Calculated properties

Ca [P63/mmc, No. 194] | r2SCAN+rVV10 | volume 42.9 Å³/atom [expt.: Ca (Fm-3m): volume = 43.63 Å³/atom (299 K, diffraction)]
CsScPt4P2 [P4/mmm, No. 123] | r2SCAN+rVV10 | volume 21.4 Å³/atom
ordered ZrGe0.5Si0.5Te [P-4m2, No. 115] | r2SCAN+rVV10 | volume 22.6 Å³/atom
AuCu3-type ThSn3 | r2SCAN | volume 26.7 Å³/atom [expt.: volume = 26.31 Å³/atom (diffraction)]
ScGa2O3(BO3) [P21/m] | PBEsol | volume 11.0 Å³/atom
DyHgPb [P-62m, No. 189] | r2SCAN | volume 26.6 Å³/atom
NaAlSeS [Pna21, No. 33] | r2SCAN | volume 24.8 Å³/atom
CsGa7 [R-3m, No. 166] | r2SCAN | volume 23.0 Å³/atom [expt.: volume = 22.97 Å³/atom (diffraction)]
YIrP [I41md, No. 109] | r2SCAN | volume 18.6 Å³/atom
Li2NiSi [P4/nmm] | r2SCAN | volume 12.1 Å³/atom
Sn2O3 [Pmn21, No. 31] | r2SCAN+rVV10 | volume 15.0 Å³/atom
Zr3PdN [I4/mcm, No. 140] | r2SCAN+rVV10 | volume 17.1 Å³/atom
KCu3Se2 [C2/m, No. 12] | r2SCAN+rVV10 | volume 19.2 Å³/atom
ordered Na0.5Li0.5AlTe2 [I-4, No. 82] | r2SCAN+rVV10 | volume 31.8 Å³/atom
MgPd2Sn2 [P3m1] | r2SCAN | volume 19.7 Å³/atom
Cs2CuGeBr2Cl4 [I4/mmm], no spin | r2SCAN+rVV10 | volume 26.7 Å³/atom
TiAu3 [Pmmn, No. 59] | r2SCAN | volume 16.9 Å³/atom
LiBa2CuP2 [Pnma, No. 62] | r2SCAN | volume 24.5 Å³/atom
Ca3Au3SnP2 [P-62m] | r2SCAN | volume 21.0 Å³/atom
TlSr2NbO6 [P21/c, No. 14] | r2SCAN | volume 14.0 Å³/atom
Rb4Cd5O7 [C2/c] | r2SCAN | volume 19.0 Å³/atom
CsNbMoN4 [P63, No. 173] | r2SCAN | volume 21.3 Å³/atom
Ba2CaCu2AuO7 [Pmmm, No. 47] | r2SCAN+rVV10 | volume 13.5 Å³/atom
Ga4P3SCl [Pnma] | r2SCAN+D4 | volume 21.5 Å³/atom
NbMoTe4 [Cm, No. 8] | rev-vdW-DF2 | volume 25.7 Å³/atom
WP [I41md, No. 109] | r2SCAN | volume 14.5 Å³/atom [expt.: WP (Pnma): volume = 14.39 Å³/atom (diffraction)]
V2Ru [I4/mmm] | r2SCAN | volume 13.2 Å³/atom
ordered SiTe0.5S1.5 [C2, No. 5] | r2SCAN | volume 25.8 Å³/atom
CaThAs2 [R-3m, No. 166] | r2SCAN+rVV10 | volume 27.2 Å³/atom
ZrBrCl [Pm, No. 6] | r2SCAN+rVV10 | volume 23.4 Å³/atom
Rb3LuGe3O9 [P212121, No. 19] | r2SCAN | volume 18.2 Å³/atom
Rb4MnZr2Cl12 [R-3m] | r2SCAN+rVV10 | volume 27.3 Å³/atom